First-principles data

## Pd₂Mo in Immm
PBEsol+DMFT results
theoretical band gap E_g: 0.00 eV

## FeHfB₄ in Cmmm
hybrid DFT (HSE06) results
theoretical band gap E_g: 0.00 eV

## NiLaSiN in P4/nmm, (100) facet, 9.5 Å film
hybrid DFT (HSE06) results
theoretical band gap E_g: 0.00 eV

## BiAuO₂, (001) surface slab, about 12 Å thick (on the ordered crystal's own axes), with Sb for the outermost Bi
hybrid DFT (HSE06) results
theoretical band gap E_g: 2.31 eV

## Al₄CuPt in C2/m, (001) facet, 21.1 Å film
DFT (r2SCAN) results
theoretical band gap E_g: 0.00 eV

## RhMg₂Si in P6₃/mmc
HSE03 results
theoretical band gap E_g: 0.00 eV

## ZrCu₂Na₂S₄ in C2/m, (010) facet, 7.4 Å film
hybrid DFT (HSE06) results
theoretical band gap E_g: 2.39 eV

## In₄Pd₄AgZnAu₂ in Cm
AM05 results
theoretical band gap E_g: 0.00 eV

## Ge₂SbTe₃ in P2₁/m
HISS+SOC results
theoretical band gap E_g: 0.00 eV

## La3RhIn3Sn2 in P-62m, (10-10) surface, 13.3 Å film
DFT (r2SCAN) results
theoretical band gap E_g: 0.00 eV

## calcium metagermanate in C2/c, (001) facet, 8.0 Å film
hybrid DFT (HSE06) results
theoretical band gap E_g: 3.74 eV

## Cu₂Au₂Pt₃ in P-1
hybrid DFT (HSE06) results
theoretical band gap E_g: 0.00 eV

## ZrBi₂Li₂O₄Se₂ in I4/mmm
r²SCAN0 results
theoretical band gap E_g: 3.37 eV

## In₅Ti₂Zr in I4/mmm, (100) facet, 10.6 Å film
HSEsol results
theoretical band gap E_g: 0.00 eV

## Sc₂YN₃ in P2₁/m, (100) facet, 16.9 Å film
hybrid DFT (HSE06) results
theoretical band gap E_g: 0.91 eV

## Zn₂Rh₃Sb in P-3m1, (11-20) facet, 4.3 Å film
hybrid DFT (HSE06) results
theoretical band gap E_g: 0.00 eV

## NiEuSi₂ in Cmcm, (001) facet, 4.0 Å film
DFT (r2SCAN) results
remark: not the ground state
theoretical band gap E_g: 0.00 eV

## NiFe₅ in C2/m, (010) facet, 14.6 Å film
hybrid DFT (HSE06) results
remark: not the ground state
theoretical band gap E_g: 0.00 eV

## Sn₈AgAu₆ in R-3, (0001) facet, 12.5 Å film
r²SCAN+SOC results
theoretical band gap E_g: 0.00 eV

## Zr4AuAs in P4/mcc
hybrid DFT (HSE06) results
theoretical band gap E_g: 0.00 eV

## Zn₂Pd₅Mg in I4/mmm, (100) facet, 10.2 Å film
r²SCAN+D3(BJ)+SOC results
theoretical band gap E_g: 0.00 eV

## ScCuSe2 in P3m1
RS-DDH results
theoretical band gap E_g: 1.41 eV

## BiPtCuS₃ in P2₁2₁2₁, (001) facet, 12.5 Å film
hybrid DFT (HSE06) results
theoretical band gap E_g: 1.59 eV

## AuTi₄C₂As in P-6m2, (11-20) facet, 7.7 Å film
DFT (PBEsol) results
theoretical band gap E_g: 0.00 eV

## AcCsS₂ in R3m, (11-20) facet, 8.8 Å film
mBEEF results
theoretical band gap E_g: 2.84 eV

## tetragonal lead titanate
QSGW results
theoretical band gap E_g: 4.24 eV

## tungsten ditelluride in P-6m2, 2D sheet, 1 layer
LDA+SOC results
theoretical band gap E_g: 0.72 eV
measured: WTe2 (6-layer polytype, Pmn21): band gap 0.03 eV (film, doped, 2 layers, 10 K, ARPES)

## Al₄N₂AsP in Cc
AM05 results
theoretical band gap E_g: 0.00 eV

## ZrNiBi in F-43m, (110) surface, 4.4 Å film
hybrid DFT (HSE06) results
theoretical band gap E_g: 0.00 eV

## Al₆Ga₂Co in P-62m
OFR2 results
theoretical band gap E_g: 0.00 eV

## ZnCaP in C2/m, (001) facet, 12.5 Å film
DFT (r2SCAN) results
theoretical band gap E_g: 1.08 eV

## Ni₂MoSi₃ in R3m, (11-20) facet, 3.7 Å film
hybrid DFT (HSE06) results
theoretical band gap E_g: 0.00 eV